DFT-PBE gives ordered Hf0.25Zr0.75O2 [I-42m] (+1.5% biaxial strain in the (001) plane) a lattice constant a of 5.191 Å, a unit-cell edge length c of 10.48 Å, a crystal density of 6.820 g/cm^3, a mean nearest-neighbour distance of 2.089 Å and an ε_⊥ (normal to the (001) plane) of -0.573 %.
DFT-PBE gives ordered Cs0.5Na0.5F [R-3m] (remark: without LO-TO splitting) a highest Γ-point phonon frequency of 254 1/cm.
MACE-MPA-0 (machine-learned potential) predicts that NaAgI2O6 [Pc] (remark: doubtful: it relaxed to a cell whose proportions differ from the given one's by over 8%; without LO-TO splitting) has a highest Γ-point phonon frequency of 757 1/cm.
DFT (LDA) predicts that Ta2NbCo9 [P-3m1] (at 10 GPa) has a DOS within ~0.4 eV of E_F of 1.012 states/eV per atom.
DFT-PBE predicts that Ga3PAs2 [P3m1] (at 4 GPa) has a relative volume change of -5.228 %.
As measured, ScAlO3 (Pnma) at ambient pressure has a volume of 9.30 Å³/atom (293 K, diffraction). DFT-PBEsol gives scandium orthoaluminate (ScAlO3) [R3c] (at 2.5 GPa) an average volume per atom of 9.7 Å³/atom.
DFT-PBEsol predicts that InB2AlN4 [P-4m2] has a shear modulus (VRH average) of 140.0 GPa, an isotropic Young's modulus in the Voigt–Reuss–Hill (VRH) scheme of 352.5 GPa, a second-order elastic constant C11 of 476.4 GPa, a second-order elastic constant C12 of 61.31 GPa and a second-order elastic constant C13 of 164.7 GPa.
Measurements on PbF2 (Fm-3m) find a highest zone-centre phonon of 257 cm⁻¹ (300 K, Raman scattering). DFT-PBEsol predicts that β-plumbous fluoride (remark: without LO-TO splitting) has a highest Γ-point phonon frequency of 251 1/cm.
DFT (r2SCAN) predicts that LaLuV2O8 [I-4m2] (remark: doubtful) has a reciprocal of the direction-averaged inverse hole effective mass of 1.465 m0.
DFT-PBE gives rhenium (Re) [P63/mmc] (+3% uniaxial strain along [0001], other dimensions held) a mean nearest-neighbour distance of 2.775 Å, a shortest Re nearest-neighbour distance of 2.775 Å and a distance from Re to its farthest first-shell neighbor of 2.807 Å.
DFT-PBE gives Ge2BiSbTeSe4 [Cm] (-3.6% biaxial strain in the (100) plane, other dimensions held) (remark: doubtful) an E_strain of 24.15 meV atom⁻¹.
DFT (LDA) predicts that aluminium antimonide (AlSb) [P-6m2] has a DOS within ~0.2 eV of E_F of 0.504 states/eV per atom.
Experiment gives Mn (I-43m) a volume of 12.21 Å³/atom (298 K, diffraction). MACE-MPA-0 (machine-learned potential) gives Mn [Im-3m] (remark: not the ground state) an average volume per atom of 11.0 Å³/atom.
DFT (r2SCAN) gives tungsten hemiboride (W2B) [Pbcn] (on the lattice of W2C) a mean nearest-neighbour distance of 2.117 Å and an average B-site bond length (6 nearest neighbors) of 2.128 Å.
DFT-PBEsol gives SrCaZrTiO6 [F-43m] an average volume per atom of 12.7 Å³/atom.
DFT (LDA) gives Cu2SeTe [P-6m2] (-0.8% uniaxial strain along [0001]) a DOS within ~0.2 eV of E_F of 0.539 states/eV per atom and an average Fermi velocity of 6.865 10⁵ m/s.